DFT results

Hf2InC [R3m]
functional: DFT-PBEsol
remark: without LO-TO splitting
highest optical phonon frequency at Γ: 614 cm-1

TiTaW2 [Pmmm]
functional: DFT-PBEsol
remark: without LO-TO splitting
highest optical phonon frequency at Γ: 285 cm-1

MnFe2ZnN [P4/mmm], under biaxial strain of +1% in the (110) plane
functional: PET-OMat-S (machine-learned potential)
remark: without LO-TO splitting
highest optical phonon frequency at Γ: 586 cm-1

SnSi3 [P-4m2], at 2 GPa
functional: PET-MAD-S 1.6 (machine-learned potential)
remark: without LO-TO splitting
highest optical phonon frequency at Γ: 476 cm-1

VW [Fd-3m], under biaxial strain of +1.5% in the (111) plane, other dimensions fixed
functional: PET-OMat-S (machine-learned potential)
remark: without LO-TO splitting
highest optical phonon frequency at Γ: 267 cm-1

SrHgF4 [P4/mmm]
functional: SevenNet-0 (machine-learned potential)
remark: without LO-TO splitting
highest optical phonon frequency at Γ: 353 cm-1

MgSc2GeO6 [P-3m1], under biaxial strain of +1.6% in the (0001) plane, other dimensions fixed
functional: DFT-PBEsol
remark: doubtful; without LO-TO splitting
highest optical phonon frequency at Γ: 745 cm-1

HfNbZnIn [P4mm]
functional: DFT-PBEsol
remark: without LO-TO splitting
highest optical phonon frequency at Γ: 224 cm-1

YScO3 [Pnma]
functional: r2SCAN+D3(BJ)
remark: without LO-TO splitting
highest optical phonon frequency at Γ: 675 cm-1

Hf3LiAl2 [P4/mmm]
functional: DFT-PBEsol
remark: without LO-TO splitting
highest optical phonon frequency at Γ: 392 cm-1

YInGa2N4 [I-4], under biaxial strain of -3.6% in the (001) plane
functional: DFT-r2SCAN
remark: without LO-TO splitting
highest optical phonon frequency at Γ: 658 cm-1

CuAu2AsS4 [I-42m]
functional: DFT-r2SCAN
remark: without LO-TO splitting
highest optical phonon frequency at Γ: 310 cm-1

Ti6O [P-31m]
functional: GFN1-xTB (tight binding)
remark: without LO-TO splitting
highest optical phonon frequency at Γ: 315 cm-1

ScHfGa6 [P4/mmm]
functional: DFT-PBEsol
remark: without LO-TO splitting
highest optical phonon frequency at Γ: 253 cm-1

HfRuI6 [P-31m], under biaxial strain of +1.5% in the (0001) plane, other dimensions fixed
functional: rVV10
remark: without LO-TO splitting
highest optical phonon frequency at Γ: 186 cm-1

VZn5 [Cmmm]
functional: PET-OMat-S (machine-learned potential)
remark: without LO-TO splitting
highest optical phonon frequency at Γ: 246 cm-1

Ba2RuAlO6 [Fm-3m]
functional: DFT-PBEsol
remark: not the ground state; doubtful: the differences between the cells may be largely numerical noise or rounding; without LO-TO splitting
highest optical phonon frequency at Γ: 722 cm-1

Sc3Pt2Sn3 [P-62m]
functional: DFT-PBEsol
remark: without LO-TO splitting
highest optical phonon frequency at Γ: 239 cm-1

In3Bi2 [P-3m1], in the unit cell of In3Sb2
functional: DFT-r2SCAN
remark: without LO-TO splitting
highest optical phonon frequency at Γ: 113 cm-1

ZrMoZn4 [F-43m]
functional: HSEsol
remark: without LO-TO splitting
highest optical phonon frequency at Γ: 330 cm-1

TiSi4C5 [P3m1]
functional: r2SCAN+D3(BJ)
remark: without LO-TO splitting
highest optical phonon frequency at Γ: 910 cm-1

CaIrO3-type MgGeO3, under biaxial strain of +0.5% in the (100) plane
functional: DFT-r2SCAN
remark: without LO-TO splitting
highest optical phonon frequency at Γ: 741 cm-1
experiment: unstrained MgGeO3 (R-3): highest zone-centre phonon = 722 cm⁻¹ (powder, Raman and infrared spectroscopy)

MgHfO3 [R32]
functional: DFT-PBEsol
remark: without LO-TO splitting
highest optical phonon frequency at Γ: 752 cm-1

Hf3ZrN4 [P4/mmm]
functional: DFT-HSE06
remark: without LO-TO splitting
highest optical phonon frequency at Γ: 529 cm-1